We ran HSE06 hybrid DFT on CaAgZnSi$_2$ (calcium silver zinc silicide) (No. 119) (+1.5% biaxial strain in the (001) plane) and found that its calculated E$_{gap}$ is 0.00 eV.

When Ba$_2$Ag$_2$SeTeBr$_2$ (No. 99) is calculated with HSE06 hybrid DFT, the lowest zone-center optical phonon frequency (negative if imaginary) is 21.56 cm⁻¹.

When Mg$_3$N$_2$ (magnesium nitride) (No. 194) (-2.25% biaxial strain in the (0001) plane) is calculated with DFT (PBEsol), the ΔE vs. the undeformed cell is 11.83 meV/atom and the mean in-plane stress σ$_∥$ (positive = tensile) is -7.019 GPa.

When HfNb2WN4 (Pmm2) is calculated with r2SCAN meta-GGA, the electronic DOS in a window of about ±0.2 eV centered on the Fermi energy is 0.175 states/eV per atom.

When rhombohedral RbK2ScBr6 (rubidium potassium scandium bromide) (R3, No. 146) is calculated with r²SCAN+SOC (remark: doubtful), the effective mass of electrons is 5.70 mₑ.

When AgAuS$_2$ (silver gold sulfide) (No. 12) is calculated with PBEsol+D3 (remark: doubtful: it includes the strain energy of another functional's geometry), the formation energy from the elements is -0.12 eV per atom.

When FeSi$_2$ (iron disilicide) (No. 123) is calculated with r2SCAN meta-GGA, the atomic volume is 12.2 A^3/atom. Experimentally, it has a volume of 12.47 Å³/atom (diffraction).

We ran DFT (PBEsol) on the Fe-Cu compound Fe$_4$Cu$_5$ (No. 139) and found that its second-order elastic constant C$_{13}$ is 170.2 GPa, its second-order elastic constant C$_{33}$ is 186.1 GPa, its second-order elastic constant C$_{44}$ is 107.9 GPa, its largest local magnetic moment (spin contribution) is 2.464 μ_B, its Poisson's ratio (Hill) is 0.375 and its polycrystalline longitudinal elastic wave velocity v$_l$ is 5.202 km s⁻¹.

When MnZrF6 (R-3) (on the lattice of MnVF6) is calculated with HSE06 hybrid DFT, the largest local magnetic moment (spin contribution) is 4.639 μ_B.

We ran LAK on Pb$_2$GeSi (No. 24) (remark: doubtful: it includes the strain energy of another functional's geometry) and found that its formation energy from the elements is 0.30 eV per atom.

When Ti$_4$Pt$_4$In$_2$BiSb (No. 82) is calculated with DFT (PBEsol), the atomic volume is 19.8 A^3/atom.

We ran MACE-MPA-0 (machine-learned potential) on Ta$_4$NbWC$_3$ (tantalum niobium tungsten carbide) (No. 156) and found that its atomic volume is 13.6 A^3/atom.

When Rb$_2$NaLiTe$_2$ (rubidium sodium lithium telluride) (No. 115) is calculated with r²SCAN-L (remark: doubtful), the direction-averaged hole mass m$_h$ (harmonic mean) is 1.023 mₑ.

When CaCrBr$_5$Cl (No. 1) is calculated with r²SCAN+rVV10, the largest local magnetic moment (spin contribution) is 2.763 μ_B.

When HfPt$_2$Si$_2$ (hafnium platinum silicide) (No. 139) is calculated with r2SCAN meta-GGA, the lowest zone-center optical phonon frequency (negative if imaginary) is -70.99 cm⁻¹.

We ran DFT (PBEsol) on CsYS$_2$ (cesium yttrium sulfide) (No. 194) (remark: without LO-TO splitting) and found that its highest optical phonon frequency at Γ is 303 cm⁻¹.

We ran r2SCAN meta-GGA on BaLaCuS$_4$ (barium lanthanum copper sulfide) (No. 107) and found that its lowest zone-center optical phonon frequency (negative if imaginary) is 67.17 cm⁻¹.

When Cs$_2$SiS$_3$ (No. 12) (-2.25% uniaxial strain along [010], other dimensions held) is calculated with SCAN+rVV10, the ΔE vs. the undeformed cell is 2.483 meV/atom and the uniaxial stress (tension positive) is -1.090 GPa.

We ran CHGNet 0.3.0+D3(BJ) (machine-learned potential) on rhombohedral Ca2CdSO6 (R-3, No. 148) and found that its atomic volume is 11.5 A^3/atom.

We ran HISS on Y$_2$In$_2$GaN$_5$ (yttrium indium gallium nitride) (No. 166) and found that its lowest zone-center optical phonon frequency (negative if imaginary) is 50.26 cm⁻¹.

We ran r2SCAN meta-GGA on Na$_4$AuBr$_2$Cl (No. 10) and found that its effective mass of electrons is 0.36 mₑ.

When the W-Rh-Cu compound WRhCu$_4$ (No. 216) is calculated with PET-OMAD-S (machine-learned potential), the polycrystalline longitudinal elastic wave velocity v$_l$ is 5.304 km s⁻¹, the S-wave velocity of the polycrystalline material is 2.729 km s⁻¹ and the elastic-constant Debye temperature T$_D$ is 396.2 K.

We ran r2SCAN meta-GGA on Mg$_2$SnGeN$_4$ (No. 31) and found that its static dielectric constant is 9.2.

When Pb$_3$Sn$_2$S$_3$Se$_2$ (No. 160) (at 0.5 GPa) is calculated with revPBE0+SOC, the atomic volume is 27.6 A^3/atom.